Simulation summary

formula, space group, system, functional, remark, result, lab value
Fe2Co4Ni, C2/m, -, DFT (LDA), -, density of states within about 0.2 eV of the Fermi energy 0.966 states/eV per atom; spin polarisation in the vicinity of the Fermi level -68.23 %; largest local spin magnetic moment μ_spin 2.628 μ_B, -
InAlAs2, P3m1, "(11-20) surface, 6.2 Å film", DFT-r2SCAN, -, mean nearest-neighbour distance 2.485 Å; distance between the top and bottom atomic planes of the slab 4.762 Å; shortest nearest-neighbor distance 2.415 Å, -
NbS2, P63/mmc, -, PBE+D3(BJ), -, volume 18.1 Å³ per atom, -
MgCdSnGeO6, R3, -, r2SCAN+rVV10, -, calculated electronic band gap 2.64 eV, -
In4Al2Se3S3, Cm, -, PET-OMat-S+D3(BJ) (machine-learned potential), -, Voigt–Reuss–Hill shear modulus 16.53 GPa; VRH Young's modulus 41.82 GPa; max. Γ phonon freq. (computed cell) 383.4 1/cm; VRH Poisson's ratio 0.265, -
body-centered cubic Sr, -, -, revPBE, -, VRH Poisson's ratio 0.235, "Sr (fcc, Fm-3m): Poisson's ratio = 0.28 (polycrystal)"
CoNiCu2, Cm, -, r2SCAN+rVV10, -, density of states within about 0.4 eV of the Fermi energy 0.715 states/eV per atom; spin polarisation in the vicinity of the Fermi level -58.28 %; largest local spin magnetic moment μ_spin 2.009 μ_B, -
(110)-oriented rock-salt LiF surface, -, slab thickness = 4.3 Å, DFT-r2SCAN, -, calculated E_g^dir 6.548 eV, bulk LiF (Fm-3m): optical gap = 12.6 eV (lowest exciton)
WTe2MoO12, P4/mmm, -, DFT-PBEsol, -, volumetric mass density 5.555 g/cm³; mean nearest-neighbour distance 1.891 Å; lattice parameter along the a axis 7.572 Å; lattice parameter c 3.790 Å; avg. distance from W to its 6 NNs 1.893 Å; avg. distance from Te to its 6 NNs 1.897 Å, -
PbSiO4, Pmn2_1, -, AM05, -, volume 11.0 Å³ per atom, -
WSTe, P3m1, "neutral Te vacancy (site 3 of 4), 36-atom cell, from the pure elements", PET-OMAD-S (machine-learned potential), doubtful: it includes the strain energy of another functional's geometry, defect formation enthalpy ΔH_f 2.08 eV, -
(110)-oriented zinc-blende AlP surface, F-43m, slab thickness = 7.8 Å, PBE+D3(BJ), -, surface energy 1.18 J/m2, -
VAsBr, P3m1, -, DFT (LDA), -, density of states within about 0.2 eV of the Fermi energy 1.021 states/eV per atom; average band velocity magnitude at E_F 2.289 10⁵ m/s; largest local spin magnetic moment μ_spin 0.000 μ_B; spin polarisation in the vicinity of the Fermi level 17.57 %, -
NiAl, R-3m, -, DFT-PBE, -, volume 12.1 Å³ per atom, NiAl (Pm-3m): volume = 11.96 Å³/atom (diffraction)
Sr2Hf2Pb2Bi, Cc, -, AM05, -, volume 29.6 Å³ per atom, -
Cu2Ag3Al, P2/m, -, DFT-PBE, -, ΔH_f 0.02 eV atom⁻¹, -